We ran r²SCAN on ScNb₃Fe₈ intermetallic (P3̄m1, no. 164) and found that its shear modulus is 88 GPa and its Young's modulus is 221 GPa.
When NdFeO₃ (neodymium orthoferrite) (R3̄c, no. 167) is calculated with r2SCAN+U, the volume is 11.8 Å³/atom. When NdFeO3 (Pnma) is measured, the volume is 11.82 Å³/atom (293 K, diffraction).
When CrMnOF₂ (P1̄, no. 2) is calculated with r2SCAN+U, the density is 4.00 g/cm³ and the energy above competing phases is 252 meV/atom.
We ran r²SCAN on KP₃I₄ (P1̄, no. 2) and found that its volume is 38.1 Å³/atom.
When FeHfZrS₅ (iron hafnium zirconium sulfide) (P4/nmm, no. 129) is calculated with r2SCAN+rVV10, the formation energy is -1.18 eV/atom.
We ran r2SCAN+rVV10 on Ga₂Se (gallium(I) selenide) (P3̄m1, no. 164) and found that its density is 5.29 g/cm³, its energy above competing phases is 42 meV/atom, its cohesive energy is 3.33 eV/atom and its states at Fermi level is 0.10 per eV per atom. Experiment gives Ga2Se (phase not stated) a density of 5.02 g/cm³.
We ran r²SCAN on Ti₇CrC₈ (titanium chromium carbide) (Fm3̄m, no. 225) and found that its volume is 10.0 Å³/atom.
We ran r2SCAN+U+rVV10 on RuSiO₆ (P1̄, no. 2) and found that its largest atomic moment is 1.33 μB, its magnetisation is 0.06 T and its lead of parallel spins over the best other order is -238 meV per magnetic atom.
When Ni₃Fe₃O₈ (nickel iron oxide) (R3̄m, no. 166) is calculated with r²SCAN, the density is 5.58 g/cm³, the energy above competing phases is 2 meV/atom, the cohesive energy is 5.09 eV/atom and the states at Fermi level is 0.30 per eV per atom.
When CrTaCa₂C₂N₂ (P6₃/mmc, no. 194) is calculated with r²SCAN, the volume is 11.9 Å³/atom.
We ran r2SCAN+rVV10 on RuWO₄ (ruthenium tungsten oxide) (P2₁2₁2, no. 18) and found that its net magnetic moment is 0.00 μB/atom.
We ran r²SCAN on Mn₃Co₂Ge₅ (manganese cobalt germanide) (Pmmm, no. 47) and found that its net magnetic moment is 0.00 μB/atom.
We ran r²SCAN on ScCoO₃ perovskite and found that its formation energy is -2.56 eV/atom.
We ran r2SCAN+rVV10 on MgMn₂Rh₂P₄ (magnesium manganese rhodium phosphide) (P2₁/c, no. 14) and found that its density is 6.31 g/cm³, its energy above competing phases is 91 meV/atom, its cohesive energy is 4.49 eV/atom and its states at Fermi level is 0.37 per eV per atom.
When Ni₅Ga₂P (nickel gallium phosphide) (Pbam, no. 55) is calculated with r²SCAN, the volume is 11.3 Å³/atom.
When Pd₂S (palladium sulfide) (I4̄3d, no. 220) is calculated with r2SCAN+rVV10, the volume is 16.0 Å³/atom.
When L12 Fe3Pd (Pm-3m) (transition: Curie) is calculated with r2SCAN disordered spins, the mean-field Curie temperature from disordered spins is 1562 K.
When the (10-10) surface of TiMnSn4 (P6222) is calculated with r²SCAN, the surface energy is 0.82 J/m2.
We ran r²SCAN on TaRu₁₆Si₁₅ (tantalum ruthenium silicide) (Fm3̄m, no. 225) and found that its density is 9.13 g/cm³, its cohesive energy is 6.21 eV/atom and its states at Fermi level is 0.138 per eV per atom.
When MoGeBi (Cccm) is calculated with r2SCAN+rVV10, the formation energy is -0.04 eV/atom.
We ran r2SCAN+rVV10 on P₂O₂Te (C2/c, no. 15) and found that its calculated least direct gap is 0.87 eV.
We ran r2SCAN+U on CuCdO2 (C2/m) and found that its largest atomic moment is 0.65 μB, its magnetisation is 0.00 T and its lead of parallel spins over the best other order is -16 meV per magnetic atom.
We ran r2SCAN+rVV10 on Be₄P₂S (R3̄m, no. 166) and found that its formation energy is -0.30 eV/atom.
When SnPO₃Cl₃ (P1̄, no. 2) is calculated with r²SCAN, the formation energy is -1.69 eV/atom.